First-principles data

r²SCAN run on CsTlO2 (space group P6_3/mmc) finished: self-trapped hole level depth = 0.77 eV, STH binding energy = 0.23 eV
HSE run on KSr4(BO3)3 (space group Ama2) finished: calculated lowest direct bandgap = 6.02 eV, calculated energy gap including spin-orbit interaction = 6.00 eV; vs experiment: optical gap 3.91 eV (powder, 298 K, diffuse reflectance)
r²SCAN run on Fe5Pd7 (space group C2/m) finished: enthalpy of formation = -0.11 eV per atom
RPBE run on W3Fe3C (space group Fd-3m), (111) surface (remark: on the WFe side of (111), C nearest to Fe and W, O to Fe, at a higher saddle than the lowest, with the bond at 1.23 Å) finished: CO dissociation TS energy (RPBE) = -1.22 eV
PET-MAD, on structures that it relaxed and DFT didn't run on HfCo3Si2 (space group C2/m), (100) face (remark: on the second side of (100), O next to Hf, H to Co and Hf) finished: ΔE‡(H2O* dissociation, MLIP//MLIP) = 0.39 eV, ETS for H2O dissociation (relaxed and evaluated with an ML potential) = -0.653 eV
r²SCAN run on YSb3Te6 (space group R3m), neutral Sb vacancy, Sb-rich finished: ΔEf = 1.35 eV
r2SCAN+rVV10 run on Zr3Si2 (space group P4/mbm) finished: density = 5.89 g/cm^3, cohesion energy = 6.46 eV per atom, DOS at the Fermi level = 0.763 per eV per atom; vs experiment: density 5.9 g/cm³ (tetragonal, theoretical density)
r2SCAN+rVV10 run on PdSnSe (space group P2_13), (210) face finished: surface energy σ = 0.95 J m-2
r2SCAN, harmonic run on rutile TiO2 finished: min. optical phonon freq. at Γ (DFT-r2SCAN, neg. if imag.) = 75 cm^-1, r2SCAN wavenumber of the highest optical mode at Γ excluding the non-analytical term = 811 cm^-1, lowest phonon frequency at cell-doubling wave vectors from r2SCAN (negative values denote imaginary modes) = 48 cm^-1, r2SCAN most negative phonon frequency (0 if no imaginary modes) = -22 cm^-1, upper limit of the r2SCAN phonon spectrum = 820 cm^-1; vs experiment: highest zone-centre phonon 828 cm⁻¹ (300 K, polarised Raman)
r²SCAN run on Ni6ZnGa8 (space group Pm-3m), elements: metals finished: formation energy E_f of the most favorable swap defect between two different elements = 0.03 eV
r²SCAN run on BaSrZrNbO6 (space group F-43m) finished: enthalpy of formation = -3.31 eV per atom
r2SCAN+rVV10 run on NaNb6Te6Se2 (space group P-3) finished: V/N = 22.8 Å³ per atom
r2SCAN+rVV10 run on wurtzite-derived Zn3WN4 finished: density = 7.48 g/cm^3, decomposition energy ΔEd (compound minus competing phases) = -172 meV per atom, cohesion energy = 4.52 eV per atom
r²SCAN run on Ba2CdBr6 (space group P2_1/c) finished: G = 9 GPa, Young's modulus (Y) = 25 GPa
HSE run on Al15RhW8O48 (space group P312) finished: V/N = 9.3 Å³ per atom
a hybrid's calculation of manganese's light (HSE06 ΔSCF on r2SCAN+U's structure, scaled to measurement) run on Ba6Mg7F26 (space group Immm) finished: Mn²⁺ emission energy = 1.997 eV
r2SCAN+rVV10 run on Cs6BaBr8 (space group R-3), (10-11) face finished: surface energy σ = 0.23 J m-2
the study of adsorption in HSE06 (starting from r2SCAN's structures) run on Ag2GaAlO4 (space group P-3m1), (10-10) face finished: HSE06 adsorption energy of CO = -0.22 eV, HSE06 adsorption energy of H2O = -0.69 eV, CO adsorption energy minus H2O adsorption energy with the HSE06 hybrid functional = 0.47 eV
G0W0 with spin-orbit coupling run on HgBe2S3 (space group Fdd2) finished: calculated band gap = 3.60 eV
HSE run on AgBSe2 (space group I-42d) finished: calculated band gap = 2.62 eV
r2SCAN (on a learned potential's structures, which DFT didn't relax again where its forces were small, with any size correction from that potential's own relaxations) run on Ca3Hf2O7 (space group Cmc2_1) (remark: here with no correction for the supercell's size) finished: Em(V_O) along the lowest-barrier path = 0.82 eV
r²SCAN run on Ca3SnSi2O9 (space group P2_1/c) finished: self-trapped electron level depth = 2.37 eV, electron self-trapping energy = 0.64 eV, small electron polaron binding energy on a metal or metalloid site = 0.64 eV
r²SCAN run on LiRhCu2 (space group Cmmm) finished: G = 49 GPa, Young's modulus (Y) = 132 GPa
r²SCAN run on ordered Hf0.5Zr0.5Zn (space group Fm-3m), (110) face finished: work function φ = 4.22 eV